{"compound": "Br1 Cl5 K3 Lu1", "space_group": "P1, No. 1", "method": "PET-MAD-S 1.6 (machine-learned potential)", "G_VRH [GPa]": 6.28, "polycrystalline Young's modulus (Hill) [GPa]": 16.46, "νH": 0.311, "polycrystalline P-wave velocity [km s⁻¹]": 2.861, "transverse elastic wave velocity in the polycrystal [km s⁻¹]": 1.498, "Debye characteristic temperature from elastic data [K]": 156.1}
{"compound": "Cr5 Pb1", "space_group": "Cmmm, No. 65", "system": "at the lattice parameters of V5Pb", "method": "LDA", "remark": "doubtful", "net spin moment [Bohr magnetons per atom]": 0.34}
{"compound": "F7 K1 Y2", "space_group": "Cmmm, No. 65", "method": "MS-PBEl", "formation energy per atom [eV/atom]": -3.83}
{"compound": "AlNbO4", "space_group": "F-43m", "system": "at 2 GPa", "method": "r2SCAN", "a-axis length [Å]": 8.220, "mass density [g/cc]": 2.199, "⟨dNN⟩ [Å]": 1.748, "distance from aluminum to the closest atom in its first coordination shell [Å]": 1.732, "distance from aluminum to the furthest atom in its first coordination sphere [Å]": 1.732, "relative volume change [%]": -1.920}
{"compound": "Ga1 Mo1", "space_group": "Cmcm, No. 63", "method": "LDA", "calculated energy gap [eV]": 0.00}
{"compound": "C2 Co4 Cu1 Fe1 Sc2", "space_group": "I4/mmm, No. 139", "method": "r2SCAN", "G_VRH [GPa]": 96.58, "polycrystalline Young's modulus (Hill) [GPa]": 252.2, "νH": 0.305, "polycrystalline P-wave velocity [km s⁻¹]": 6.989, "transverse elastic wave velocity in the polycrystal [km s⁻¹]": 3.699, "Debye characteristic temperature from elastic data [K]": 552.9}
{"compound": "ZnGa2SnN4", "space_group": "Pmm2", "method": "HSE12", "calculated direct band gap [eV]": 1.521}
{"compound": "Au2 Ba1 Ga1 Ge1", "space_group": "F222, No. 22", "method": "HSE12s", "volume per atom [Å3/atom]": 23.4}
{"compound": "Mg2CoSn", "space_group": "P63/mmc", "system": "-2% uniaxial strain along [11-20]", "method": "HSE06", "remark": "without LO-TO splitting", "top zone-centre optical mode [cm^-1]": 298}
{"compound": "Ba2 O1 Te1", "space_group": "P4/nmm, No. 129", "method": "CAM-B3LYP", "calculated direct band gap [eV]": 5.394, "measured": "band gap = 2.93 eV (single crystal, optical absorption edge)"}
{"compound": "C1 Sc1 Se1 Y1", "space_group": "P6_3mc, No. 186", "method": "PBEsol", "formation energy per atom [eV/atom]": -1.21}
{"compound": "Cd3GeI8", "space_group": "R-3m", "method": "TPSS", "remark": "doubtful: it includes the strain energy of another functional's geometry", "alloy formation enthalpy from the R-3m parent compounds GeI2 and CdI2 [meV atom⁻¹]": 3.532}